formula & symmetry & theory & volume per atom [A^3/atom] & experimental value \\
\hline
Ca$_{2}$CdSb$_{2}$ & Pm, monoclinic & r2SCAN+rVV10 & 29.2 & Ca2CdSb2 (Pnma): volume = 29.25 Å³/atom (120 K, diffraction) \\
Cu2MnTi2O8 & Pmn21 & r2SCAN+U & 10.6 & - \\